Computed values

[GGA-PBE] rhombohedral ordered Ge₀.₂Si₀.₈ in R3m, -1% uniaxial strain along [0001]: volume = 20.9 Å³/atom
[PET-OMAD-S (machine-learned potential)] cubic IrSn₂ in Fm3̄m: volume = 21.2 Å³/atom; vs expt.: volume = 21.22 Å³/atom (diffraction)
[GFN1-xTB (tight binding)] tetragonal InAl₂PAs₂ in I4̄m2, at 1 GPa: volume = 22.9 Å³/atom
[PET-OMat-S (machine-learned potential)] monoclinic Sc₂InAlN₄ in Cm, at 2.5 GPa: volume = 11.0 Å³/atom
[PET-OMat-S (machine-learned potential)] orthorhombic TlLi₃Se₂ in Cmme: volume = 32.3 Å³/atom
[PBE+SOC] diamond cubic Si in Fd-3m: volume = 20.8 Å³/atom; vs expt.: volume = 20.02 Å³/atom (298 K, diffraction)
[MACE-MPA-0+D3(BJ) (machine-learned potential)] trigonal Mg₂Zn₄SSe₅ in P3m1, -0.8% biaxial strain in the (0001) plane: volume = 23.1 Å³/atom
[PET-OMAD-S (machine-learned potential)] orthorhombic AuSn₈Sb in C222: volume = 26.6 Å³/atom
[GGA-PBE] tetragonal ordered AuCl₀.₅Br₀.₅ in I4₁md: volume = 30.2 Å³/atom
[PET-OMAD-S (machine-learned potential)] A15 Nb3Si in Pm-3n: volume = 16.2 Å³/atom; vs expt.: Nb3Si (Pm-3m): volume = 18.79 Å³/atom (diffraction)
[PET-MAD-S 1.6+D3(BJ) (machine-learned potential)] trigonal Bi₃Te₂Se in P3m1, -2.4% biaxial strain in the (0001) plane: volume = 32.6 Å³/atom
[SevenNet-0+D3(BJ) (machine-learned potential)] monoclinic hafnium(IV) silicate in P2: volume = 16.5 Å³/atom; vs expt.: HfSiO4 (I41/amd): volume = 10.73 Å³/atom (diffraction)
[CHGNet 0.3.0 (machine-learned potential)] rhombohedral ordered Mg₀.₅Zn₀.₅O in R3̄m, -1% biaxial strain in the (0001) plane: volume = 9.8 Å³/atom
[r²SCAN] ReO3-type aluminium trifluoride, -1% biaxial strain in the (001) plane: volume = 11.4 Å³/atom; vs expt.: unstrained AlF3 (R-3c): volume = 10.90 Å³/atom (diffraction)
[r²SCAN] Cs4Ge3S3 in Fmm2, at 0.5 GPa: volume = 35.8 Å³/atom
[revTPSS] Cu in Fm-3m: volume = 11.2 Å³/atom; vs expt.: volume = 11.83 Å³/atom (diffraction)
[PBE+D3(BJ)] 1T'-tantalum(IV) telluride in C2/m: volume = 25.2 Å³/atom; vs expt.: volume = 26.32 Å³/atom (diffraction)
[MACE-MPA-0+D3(BJ) (machine-learned potential)] In2PI in R3m: volume = 33.0 Å³/atom
[EAM (force field)] TiTa in Cmmm, +1.5% uniaxial strain along [100]: volume = 17.9 Å³/atom
[PBE+D3(BJ)] hexagonal AlBNAs in P6̄m2: volume = 15.2 Å³/atom
[PET-MAD-S 1.6 (machine-learned potential)] cubic BaSrZrSnO₆ in F4̄3m, +1% biaxial strain in the (001) plane: volume = 14.4 Å³/atom
[r²SCAN] MoPt in P4/mmm: volume = 15.2 Å³/atom
[PET-MAD-S 1.6 (machine-learned potential)] tetragonal RuCoNiSi₆ in I4mm, at 4.5 GPa: volume = 13.1 Å³/atom
[GGA-PBEsol] orthorhombic W₂IrPt in Pmm2, +3% uniaxial strain along [010]: volume = 15.1 Å³/atom